DFT results

## hexagonal cobalt monoboride in #187, with the lattice vectors of RuB
LDA results
magnetic moment: 0.00 μB/atom

## Ni3In2Bi in P6/mmm, P6/mmm order with 33% unlike pairs
MACE-MPA-0 (machine-learned potential) results
formation energy: -0.07 eV/atom

## monoclinic HfZr2PtSe8 in #12
r2SCAN+D3(BJ) results
calculated band gap: 0.53 eV

## cubic BeZn3Se4 in #215, +1.5% uniaxial strain parallel to [001]
MS-B86bl results
electron effective mass: 0.15 m_e

## orthorhombic germane in #63
MVS results
density of states within about 0.2 eV of the Fermi level: 0.116 states/eV per atom

## trigonal V4Mo3Ru2 in #164
r2SCAN results
density of states within about 0.2 eV of the Fermi level: 0.666 states/eV per atom

## monoclinic CoRuP2 in #11
MACE-MPA-0 (machine-learned potential) results
formation energy: -0.54 eV/atom

## monoclinic SnIBr2 in #12, (001)-plane biaxial strain: -3%
HSE06+D3 results
longest distance from Br to its first shell of neighbours: 2.467 Å

## Ca2PbCl6 in P-31c
HSE06+D3 results
energy relative to the P-31m order with 67% unlike pairs: -0.806 meV/atom

## Cr3Ru5B2 in P4/mbm
PBE results
largest spin moment on one atom: 2.190 μB

## rock-salt cobalt(II) oxide in #225, (110)-plane biaxial strain: -1.6%
PBEsol+DMFT results
remark: not the ground state
largest lasting moment of a d shell in the paramagnet: 2.858 μB
largest instantaneous moment of a d shell: 2.883 μB

## orthorhombic SrSn2Se3 in #71
HLE17 results
hole mass (harmonic mean over directions): 0.239 m_e

## orthorhombic Hf4Ti2SiGe3 in #38, -2.4% uniaxial strain parallel to [100]
r2SCAN results
longest distance from Ge to its first shell of neighbours: 2.813 Å
mean transverse strain: 0.690 %

## orthorhombic Ca3Mn2CoRu3As6 in #22, with the lattice vectors of Ca3Mn2CoRu3P6
PBEsol results
magnetic moment: 0.12 μB/atom

## bismuthinite (bismuth sulfide) in #62, -2% uniaxial strain parallel to [001]
HSE06+D3(BJ) results
calculated band gap: 1.97 eV
lab value: unstrained Bi2S3 (orthorhombic, Pnma): band gap 1.3 eV

## tetragonal CoPt3 in #123
PBEsol results
volume: 14.0 Å³/atom
lab value: CoPt3 (Pm-3m): volume 14.06 Å³/atom (diffraction)

## cubic ordered Sr0.75Ca0.25Se in #221
PBEsol results
lattice constant a: 6.132 Å
density: 4.456 g/cm³
mean distance to the nearest neighbour: 3.066 Å
shortest distance from Sr to its first shell of neighbours: 3.066 Å
longest distance from Sr to its first shell of neighbours: 3.066 Å

## triclinic V2MoSe6 in #2, ordered variant in P-1
BEEF-vdW results
remark: doubtful: it includes the strain energy of another functional's geometry
formation energy: -0.57 eV/atom

## NbSi2O6 in P-31m
MACE-MPA-0 (machine-learned potential) results
elastic constant C44: 124.4 GPa
Poisson's ratio (Hill average): 0.289
longitudinal speed of sound in a polycrystal: 9.292 km/s
transverse speed of sound in a polycrystal: 5.061 km/s
elastic Debye temperature: 791.2 K

## cubic CoRu2Sb in #225, (111)-plane biaxial strain: +3%
rVV10 results
orbital moment of the most magnetic element: 0.143 μB
energy relative to the unstrained cell: 27.22 meV/atom
mean in-plane stress, positive in tension: 9.212 GPa

## CeIrCoSi2 in C2
MACE-MPA-0 (machine-learned potential) results
formation energy: -0.91 eV/atom

## Cs6BiSbTe6 in R3m
HSE06 results
calculated smallest direct gap: 1.712 eV
median energy of the optical transitions: 5.319 eV

## hexagonal Sc3Zr3VBi2 in #189
HSE12 results
density of states within about 0.2 eV of the Fermi level: 0.665 states/eV per atom

## hexagonal W3GaC2 in #194, (0001)-plane biaxial strain: -2.4%
TASK results
density of states within about 0.4 eV of the Fermi level: 0.599 states/eV per atom

## RuPd3Ge2Si2 in P4mm, +1.5% biaxial strain in the (001) plane, other dimensions held
MS0 results
density of states within about 0.2 eV of the Fermi level: 0.195 states/eV per atom
spin polarisation near the Fermi level: 13.36 %
largest spin moment on one atom: 0.580 μB

## monoclinic GeSi5 in #13, (001) in-plane biaxial strain of +3%, no out-of-plane cell relaxation
BEEF-vdW results
hole mass (harmonic mean over directions): 0.183 m_e
energy relative to the unstrained cell: 21.82 meV/atom
mean in-plane stress, positive in tension: 5.271 GPa

## cubic zinc peroxide, +3% strain along the [110] axis, no transverse cell relaxation
r2SCAN results
calculated smallest direct gap: 2.846 eV

## monoclinic nickel digermanide in #12, +3% strain along the [100] axis, no transverse cell relaxation
vdW-DF-C09 results
density of states within about 0.2 eV of the Fermi level: 0.351 states/eV per atom

## tetragonal WBO4 in #82
r2SCAN results
density: 4.552 g/cm³
mean distance to the nearest neighbour: 1.521 Å
lattice constant a: 5.527 Å
lattice constant c: 6.178 Å
mean distance from the W site to its 4 nearest neighbours: 1.830 Å

## triclinic Ag3AuCd2O8 in #2, (010)-plane biaxial strain: -2.4%
PBEsol results
calculated smallest direct gap: 0.938 eV

## HfSiC2 in P-4m2
vdW-DF2 results
formation energy: -0.12 eV/atom

## monoclinic sulfur trioxide in #14, (001)-plane biaxial strain: +2%
r2SCAN+D3(BJ) results
calculated smallest direct gap: 6.149 eV